1. InBP2 [P3m1]: r2SCAN (remark: without LO-TO splitting) highest Γ-point phonon frequency 712 cm⁻¹
2. BiTeCl [P63mc], -0.75% uniaxial strain along [0001]: r2SCAN+D3(BJ) volume per atom 33.0 Å³ per atom
3. Ga₂AlIn₃As₆ [P31m]: vdW-DF-cx (remark: doubtful: it includes the strain energy of another functional's geometry) E_f -0.25 eV per atom
4. HfSi₃C₂Ge₂ [P3m1]: rev-vdW-DF2 density 5.935 g/cm3, average nearest-neighbour interatomic distance 2.168 Å, lattice parameter along the a axis 3.099 Å, unit-cell edge length c 29.07 Å, mean radius of the first coordination shell around the hafnium site 2.906 Å
5. ZnGeN2 [R3m]: RPBE+U volume per atom 11.9 Å³ per atom [experiment: ZnGeN2 (Pna21): volume = 11.40 Å³/atom (diffraction)]
6. WHfO₅ [C2]: MACE-MPA-0 (machine-learned potential) bulk modulus 121 GPa
7. TiSnPb₂O₆ [R3m]: SevenNet-l3i5 (machine-learned potential) (remark: without LO-TO splitting) highest Γ-point phonon frequency 736 cm⁻¹
8. ReMoW₂S₈ [P3m1]: PBE+D3(BJ) volume per atom 17.2 Å³ per atom
9. Zn2SSe [P3m1], +1.5% uniaxial strain along [11-20]: AM05 volume per atom 21.1 Å³ per atom
10. cubic perovskite SrCsF₃: PBE (remark: doubtful; without LO-TO splitting) highest Γ-point phonon frequency 338 cm⁻¹
11. Cs2AuBiI6 [P4/mmm]: PBE E_f -0.88 eV per atom
12. TiSnN₂ [R3̄m]: PBE E_f -0.43 eV per atom
13. TaWMoNi [F-43m]: EAM (force field) volume per atom 15.3 Å³ per atom
14. HgMg₂PAs [P3m1]: LDA (remark: without LO-TO splitting) highest Γ-point phonon frequency 296 cm⁻¹
15. L12 NiAu₃, at p = 8 GPa: r2SCAN average Fermi velocity 5.364 10⁵ m/s
16. InAuMn₂ [P4/mmm], ε_biax = +2% in the (110) plane: PBE net spin moment 0.00 μ_B/atom
17. ordered In₀.₇₅Al₀.₂₅N [C2/m]: HSE06 computed minimum direct band gap 2.258 eV
18. WS₂, 2D sheet: GFN1-xTB (tight binding) (remark: without LO-TO splitting) highest Γ-point phonon frequency 450 cm⁻¹
19. ordered Si₀.₅Sn₀.₅ [P6₃mc]: GFN1-xTB (tight binding) relative energy vs. the R3̄m polymorph 150.1 meV atom⁻¹
20. rock-salt LaAs [Fm-3m], +1% uniaxial strain along [111]: revPBE+D3(BJ) (remark: doubtful) average DOS within approximately ±0.2 eV of the Fermi level 0.114 states/eV per atom
21. vacancy-ordered double perovskite Rb2SnCl6 [Fm-3m], -1.5% uniaxial strain along [110]: PBEsol computed minimum direct band gap 2.389 eV [experiment: unstrained Rb2SnCl6 (Fm-3m): optical gap = 4.42 eV (powder, diffuse reflectance)]
22. NbTaNa₂O₆ [R3]: PBEsol electron band mass 0.61 m_e
23. hexagonal diamond Sn [P63/mmc]: PET-OMat-S (machine-learned potential) (remark: without LO-TO splitting) highest Γ-point phonon frequency 180 cm⁻¹ [experiment: Sn (β-Sn, I41/amd): highest zone-centre phonon = 126.6 cm⁻¹ (Γ5 mode, zero-pressure value of fit to pressure data, Raman spectroscopy)]
24. H₄MgO₂BrCl [Cm], at the lattice parameters of H₄MnO₂BrCl: PBE average nearest-neighbour interatomic distance 1.412 Å, mean bond length between the Mg site and its 2 nearest neighbours 2.056 Å